According to BLYP, Mn4Co4CN (P4/mmm) has a Fermi-level density of states of 0.959 states/eV per atom, a spin polarization around the Fermi energy of -45.44 % and a maximum local spin moment of 2.219 Bohr magnetons.

At the DFT-PBEsol level, ordered Hf0.75Zr0.25Se2 (P-42m) shows a mass per unit volume of 7.579 g/cm3, a mean nearest-neighbour distance of 2.639 Å, a lattice constant a of 6.468 Å, a unit-cell parameter c of 6.591 Å and a ⟨d⟩ from the Se site to its 2 NNs of 2.678 Å.

At the DFT-PBEsol level, La2ScAlO6 (R-3) (+1% uniaxial strain along [1-100]) shows a calculated minimum direct band gap of 4.059 eV.

According to PET-MAD-S 1.6+D3(BJ) (machine-learned potential), BaSrTi2O6 (P4mm) (-0.8% uniaxial strain along [110]) has an average volume per atom of 12.2 Å³/atom.

According to DFT-HSE06, ZnGaS2Cl (P2/m) has a calculated minimum direct band gap of 1.910 eV.

At the PBEsol+SOC level, ordered CdS0.5Se0.5 (P4/mmm) (-0.8% uniaxial strain along [001]) shows a calculated VBM–CBM gap of 0.00 eV.

According to GFN1-xTB (tight binding), 2H-WSe2 (P63/mmc) (+2% biaxial strain in the (0001) plane, other dimensions held) (remark: without LO-TO splitting) has an ω_max(Γ) of 302 cm^-1. Measurements on unstrained WSe2 (P63/mmc) find a highest zone-centre phonon of 310 cm⁻¹ (resonant Raman scattering).

According to PET-OMat-S (machine-learned potential), LiPdAl2 (Fm-3m) has an average volume per atom of 14.2 Å³/atom. When it is measured, the volume is 13.81 Å³/atom (diffraction).

At the DFT (LDA) level, ordered Ga1.5Al0.5O3 (Cm) (-0.5% biaxial strain in the (001) plane) shows a me* of 0.28 m0.

At the DFT-r2SCAN level, SrTaNb2C6 (Cm) (-3.6% biaxial strain in the (010) plane, other dimensions held) shows a calculated VBM–CBM gap of 0.00 eV.

According to DFT-PBE, ordered InP0.25As0.75 (R3m) has a minimum optical phonon frequency ω_min at the Γ point (imaginary modes negative) of 33.40 cm^-1.

According to DFT-r2SCAN, Ba3HfZr2O9 (P4/mmm) has a mass per unit volume of 6.889 g/cm3, a mean nearest-neighbour distance of 2.264 Å, a lattice constant a of 4.192 Å, a unit-cell parameter c of 12.58 Å and a ⟨d⟩ from the Zr site to its 4 NNs of 2.096 Å.